DFT (PBEsol) run on omega-Zr finished: atomic volume = 22.1 Å³/atom; vs experiment: Zr (Im-3m): volume = 23.72 Å³/atom (diffraction)